## Hg₂Pb₂Te₃Se (space group No. 42)
DFT (r2SCAN) results
remark: doubtful: the gap is so narrow that the bands may be inverted
mh* (harmonic average over directions): 0.584 m₀

## Sr₂PbO₄ (space group No. 11)
DFT (r2SCAN) results
average electron effective mass: 0.53 m₀

## Sc₃CdGa₂ (space group No. 123)
HSEsol results
DOS within ~0.2 eV of EF: 0.367 states/eV per atom

## Ca2HfSnO6 (space group C2/m)
DFT-PBEsol results
static dielectric constant κ: 40

## CrSnO2 (space group P63/mmc), -0.75% biaxial strain in the (11-20) plane
DFT-PBEsol results
largest on-site spin moment: 2.542 μB
elastic strain energy: 1.213 meV/atom
average of the two in-plane principal stresses (tension taken as positive): -2.111 GPa

## Lu2Zn2AsSbO2 (space group P4mm)
hybrid DFT (HSE06) results
theoretical band gap Eg: 1.0 eV

## Sr₂AgCuSe₄ (space group No. 12)
DFT-PBEsol results
calculated density: 5.258 g/cm^3
mean nearest-neighbor separation: 2.573 Å
lattice parameter along the a axis: 8.311 Å
b-axis length: 11.57 Å
unit-cell edge length c: 4.354 Å
interaxial angle β in the conventional cell: 90.87 degrees

## AlB₂P₃ (space group No. 156), under 7.5 GPa
hybrid DFT (HSE06) results
theoretical band gap Eg: 0.0 eV

## SrBiBS₄ (space group No. 12), under biaxial strain of +2.4% in the (100) plane, other dimensions fixed
DFT (r2SCAN) results
theoretical band gap Eg: 2.2 eV

## BaZnTe2O7 (space group Ama2), -3% biaxial strain in the (001) plane, other dimensions held
MACE-MPA-0 (machine-learned potential) results
remark: without LO-TO splitting
maximum zone-center phonon frequency (no LO-TO splitting): 771 cm-1

## Ca₂AuP (space group No. 225)
DFT (LDA) results
remark: doubtful: the gap is so narrow that the bands may be inverted
average electron effective mass: 0.12 m₀

## Hf₃Co₆AlIn₂ (space group No. 71)
DFT (r2SCAN) results
DOS within ~0.4 eV of EF: 0.519 states/eV per atom
spin polarisation of the electronic states near the Fermi level: 18.87 %
highest Γ-point phonon frequency of the simulation cell: 307.7 cm-1
largest on-site spin moment: 0.845 μB
energy relative to the composition-weighted average of HfCo₂Al and HfCo₂In in their Fm3̄m forms: 4.423 meV/atom

## K2TlInBr4 (space group P2/m)
DFT-PBEsol results
polycrystalline shear modulus in the Voigt-Reuss-Hill approximation: 7.34 GPa
Hill-averaged Young's modulus: 19.39 GPa
Hill-averaged Poisson ratio: 0.320
isotropic aggregate VP: 2.564 km/s
transverse wave speed cT in a polycrystalline solid: 1.318 km/s

## RbLiHgF₆ (space group No. 149)
DFT (r2SCAN) results
lattice parameter along the a axis: 5.392 Å
unit-cell edge length c: 6.174 Å
calculated density: 4.348 g/cm^3
mean nearest-neighbor separation: 2.112 Å

## Sr₂AgAuO₄ (space group No. 12)
DFT (LDA) results
remark: without LO-TO splitting
maximum zone-center phonon frequency (no LO-TO splitting): 564 cm-1

## SeF₄ (space group No. 4)
DFT (LDA) results
theoretical smallest direct gap: 4.211 eV

## Mg₂La₃Sn (space group No. 65)
PET-OMat-S (machine-learned potential) results
remark: without LO-TO splitting
maximum zone-center phonon frequency (no LO-TO splitting): 188 cm-1

## ilmenite-type MgGeO₃
DFT (r2SCAN) results
V/N: 10 Å³ per atom
experiment: volume 9.67 Å³/atom (diffraction)

## CsAgAlF₆ (space group No. 5)
DFT-PBEsol results
remark: without LO-TO splitting
maximum zone-center phonon frequency (no LO-TO splitting): 601 cm-1

## MgScZr2C (space group P4/mmm)
PET-OMAD-S (machine-learned potential) results
polycrystalline shear modulus in the Voigt-Reuss-Hill approximation: 67.59 GPa
Hill-averaged Young's modulus: 167.6 GPa
elastic constant C11: 233.4 GPa
elastic constant C12: 54.61 GPa
elastic constant C13: 53.04 GPa
elastic constant C33: 184.0 GPa

## MgS₂ (space group No. 205), +2% equibiaxial strain in (001)
r2SCAN0 results
theoretical band gap Eg: 4.5 eV

## MgNb2Ni3 (space group P4/mmm), -1.6% biaxial strain in the (001) plane
PET-OMAD-S (machine-learned potential) results
remark: without LO-TO splitting
maximum zone-center phonon frequency (no LO-TO splitting): 287 cm-1

## CuGa₃Sb₂Se₂ (space group No. 115)
r2SCAN0 results
theoretical smallest direct gap: 1.225 eV

## Cs₂SrCd₂S₄ (space group No. 12)
WC results
mh* (harmonic average over directions): 0.846 m₀